Calculated properties

Formula	Space group	Case	Functional	Remark	Result	expt.
Ba2FeTaO6	P4/mmm	-3% uniaxial strain along [110]	r²SCAN	not the ground state	a-axis lattice constant 3.981 Å; lattice parameter c 8.415 Å; crystallographic density D_x 7.569 g/cm3; mean NN distance 2.139 Å; shortest Ta–neighbor distance in the first coordination shell 1.974 Å; longest Ta–X distance (X = first-shell neighbor) 1.990 Å	-
CdTeMoO6	P-42_1m	-3% equibiaxial strain in (001)	GLLB-SC	-	calculated E_gap 4.46 eV	unstrained CdTeMoO6 (tetragonal, P-421m): band gap = 3.59 eV
PSe2F	Amm2	-	PET-MAD-S 1.6 (machine-learned potential)	-	cell volume per atom 28.3 Å3/atom	-
AlB7N8	Imm2	-	GFN1-xTB (tight binding)	doubtful: it relaxed to a cell whose proportions differ from the given one's by over 8%	calculated E_gap 0.19 eV	-
Co3Ge2Se2	R-3m	uniaxially strained by -1.2% along [0001]	PET-OMat-S (machine-learned potential)	-	cell volume per atom 15.0 Å3/atom	-
CoCuSi4	R-3m	-	r²SCAN	-	calculated E_gap 0.00 eV	-
chromium dioxide (CrO2)	P4_2nm	-	GGA-PBE	not the ground state	DOS near E_F (about ±0.4 eV) 0.525 states/eV per atom; maximum site-projected spin moment 1.844 μ_B	-
PNbS4	I-4	+2% equibiaxial strain in (001)	GGA-PBEsol	without LO-TO splitting	highest Γ-point phonon frequency 436 1/cm	-
NiPTe3	R-3	-	rev-vdW-DF2	-	crystallographic density D_x 6.557 g/cm3; mean NN distance 2.520 Å; a-axis lattice constant 6.905 Å; lattice parameter c 17.39 Å; average nearest-neighbor distance at the 6-coordinate Ni site 2.613 Å	-
tungsten disulphide (WS2)	P6_3/mmc	+2% equibiaxial strain in (0001)	GFN1-xTB (tight binding)	-	cell volume per atom 17.6 Å3/atom	unstrained WS2 (P63/mmc): volume = 17.68 Å³/atom (diffraction)
ordered Ba0.5Sr0.5Zr0.5Ti0.5O3	Pmmm	uniaxially strained by -0.8% along [010]	rigid-ion Morse (force field)	-	cell volume per atom 13.4 Å3/atom	-
ZrVHg	I4mm	-	GGA-PBEsol	-	ΔH_f 0.10 eV per atom	-